Computed values

## Sr₂Ir₂GaGe (#99)
r²SCAN results
unit-cell edge length a: 4.298 angstrom
cell length c: 7.573 angstrom

## Ni₂Zr₂Ge₃ (#11), Au substitutional on Ni, substitution level 1/8
r²SCAN results
unit-cell edge length a: 3.967 angstrom
b-axis length: 6.620 angstrom
cell length c: 8.795 angstrom
average distance from the dopant site to its 10 nearest neighbors: 2.741 angstrom
relative change in volume per atom: 2.153 %

## Cd2Zn6S5Te3 (P3m1)
r²SCAN results
unit-cell edge length a: 4.075 angstrom
cell length c: 26.98 angstrom

## Sr₂Ca₂Au (#12)
r²SCAN results
unit-cell edge length a: 8.390 angstrom
b-axis length: 13.65 angstrom
cell length c: 8.149 angstrom

## TaMo (I4/mmm)
r²SCAN results
unit-cell edge length a: 4.539 angstrom
cell length c: 12.96 angstrom
crystallographic density Dx: 13.78 g/cm³
⟨dNN⟩: 2.764 angstrom
closest atom–atom distance: 2.740 angstrom

## palmierite-type Ba₃Nb₂O₈ (#166), Lu substitutional on Ba (6-fold site), substitution level 1/12
r²SCAN results
unit-cell edge length a: 6.056 angstrom
cell length c: 20.97 angstrom
average distance from the dopant site to its 6 nearest neighbors: 2.290 angstrom
relative change in volume per atom: -1.997 %

## VAl₂Cl₈ (#15)
r2SCAN+D3(BJ) results
unit-cell edge length a: 16.90 angstrom
b-axis length: 7.553 angstrom
cell length c: 11.62 angstrom

## Ge₇SSe₅Te (#8), P substitutional on Se (site 4 of 5), substitution level 1/15
PBEsol results
unit-cell edge length a: 6.815 angstrom
b-axis length: 3.900 angstrom
cell length c: 22.94 angstrom
average distance from the dopant site to its 6 nearest neighbors: 2.618 angstrom
relative change in volume per atom: -1.759 %

## MgZn₅S₅Se (#6)
r²SCAN results
unit-cell edge length a: 6.720 angstrom
b-axis length: 3.873 angstrom
cell length c: 9.488 angstrom

## SrMgIrO6 (P312)
r²SCAN results
unit-cell edge length a: 5.207 angstrom
cell length c: 5.294 angstrom
crystallographic density Dx: 5.345 g/cm³
⟨dNN⟩: 1.957 angstrom
closest atom–atom distance: 1.865 angstrom

## CaRhN (P4/mmm)
r²SCAN results
unit-cell edge length a: 3.589 angstrom
cell length c: 3.745 angstrom
crystallographic density Dx: 5.404 g/cm³
⟨dNN⟩: 2.094 angstrom
closest atom–atom distance: 1.872 angstrom

## GaAl₅As₃Sb₃ (#25)
r²SCAN results
unit-cell edge length a: 4.192 angstrom
b-axis length: 4.193 angstrom
cell length c: 17.71 angstrom

## Ca₃MoO₆ (#148)
HSE06 results
unit-cell edge length a: 9.334 angstrom
cell length c: 10.95 angstrom

## shcherbinaite (V₂O₅), Au substitutional on vanadium, substitution level 1/8
r²SCAN results
unit-cell edge length a: 3.616 angstrom
b-axis length: 11.89 angstrom
cell length c: 4.271 angstrom
average distance from the dopant site to its 5 nearest neighbors: 2.035 angstrom
relative change in volume per atom: 2.953 %

## Ti8Nb2CrSb5 (C2), Bi substituting for Sb (next to 2 Nb and 8 Ti), 1 in 10
r²SCAN results
unit-cell edge length a: 11.76 angstrom
b-axis length: 10.49 angstrom
cell length c: 5.319 angstrom
average distance from the dopant site to its 10 nearest neighbors: 2.957 angstrom
relative change in volume per atom: 0.610 %

## Nb₃B₂ (#127), Pb substitutional on Nb (12-fold site), x_Pb = 8.33%
r²SCAN results
unit-cell edge length a: 6.245 angstrom
cell length c: 3.324 angstrom
average distance from the dopant site to its 12 nearest neighbors: 2.812 angstrom
relative change in volume per atom: 2.119 %

## Mn₃Fe₄ (#146), Cu substitutional on Fe (site 2 of 2), substitution level 1/20
r²SCAN results
remark: doubtful
unit-cell edge length a: 11.07 angstrom
cell length c: 2.549 angstrom
average distance from the dopant site to its 8 nearest neighbors: 2.575 angstrom
relative change in volume per atom: 15.03 %

## ordered Sn₀.₂₅Ge₀.₇₅Te (#160)
r²SCAN results
unit-cell edge length a: 8.533 angstrom
cell length c: 11.26 angstrom

## Pt5NiCu6 (Immm)
r²SCAN results
unit-cell edge length a: 3.804 angstrom
b-axis length: 7.247 angstrom
cell length c: 11.42 angstrom

## Y₅Rh₂Au (#69), Pd substitutional on Au, substitution level 1/4
r²SCAN results
unit-cell edge length a: 10.67 angstrom
b-axis length: 10.69 angstrom
cell length c: 13.63 angstrom
average distance from the dopant site to its 10 nearest neighbors: 3.226 angstrom
relative change in volume per atom: -0.214 %

## WOBr2I2 (C2/m), S substituting for Br, 1 in 10
r2SCAN+rVV10 results
unit-cell edge length a: 13.26 angstrom
b-axis length: 3.752 angstrom
cell length c: 9.142 angstrom
mean separation between the doped site and its nearest neighbour (NN): 2.135 angstrom
relative change in volume per atom: 0.079 %

## ullmannite-type PdSbSe
r²SCAN results
unit-cell edge length a: 6.389 angstrom
measured: a = 6.323 Å

## IrPtSi (F-43m)
r²SCAN results
unit-cell edge length a: 5.637 angstrom

## BaAg₂SiSTe₃ (#1), P substitutional on S, substitution level 1/4
PBEsol results
unit-cell edge length a: 6.411 angstrom
b-axis length: 6.705 angstrom
cell length c: 6.818 angstrom
mean separation between the doped site and its nearest neighbour (NN): 2.168 angstrom
relative change in volume per atom: 0.302 %

## MgLaZnIn (#216)
r²SCAN results
unit-cell edge length a: 7.319 angstrom
crystallographic density Dx: 5.817 g/cm³
⟨dNN⟩: 3.169 angstrom
avg. distance from Zn to its 8 NNs: 3.169 angstrom

## UPdSn (#194)
PBEsol results
unit-cell edge length a: 4.912 angstrom
cell length c: 5.671 angstrom
measured: a = 4.608, c = 7.31 Å (CaIn2 type, X-ray diffraction)

## MgCd₂Zn₃O₆ (#6)
r²SCAN results
unit-cell edge length a: 5.721 angstrom
b-axis length: 3.313 angstrom
cell length c: 8.333 angstrom

## HfSi2C3 (Imm2)
r²SCAN results
unit-cell edge length a: 3.207 angstrom
b-axis length: 9.867 angstrom
cell length c: 4.557 angstrom

## ordered MoSSe₀.₅Te₀.₅ (#156), As substitutional on Se, substitution level 1/4
r2SCAN+D3(BJ) results
unit-cell edge length a: 3.302 angstrom
cell length c: 12.64 angstrom
average distance from the dopant site to its 3 nearest neighbors: 2.538 angstrom
relative change in volume per atom: -1.082 %

## ordered Hg₀.₅Zn₀.₅Se₀.₅Te₀.₅ (#156)
r²SCAN results
unit-cell edge length a: 4.323 angstrom
cell length c: 14.35 angstrom

## Pb₆SbSnS₈ (#1), far configuration
PBEsol results
unit-cell edge length a: 8.261 angstrom
b-axis length: 8.308 angstrom
cell length c: 11.79 angstrom
d_min(Sb–Sb): 7.050 angstrom

## kotulskite (PdTe) (#194), Se substitutional on Pd, substitution level 1/16
r²SCAN results
unit-cell edge length a: 4.207 angstrom
cell length c: 5.767 angstrom
average distance from the dopant site to its 8 nearest neighbors: 2.945 angstrom
relative change in volume per atom: 1.725 %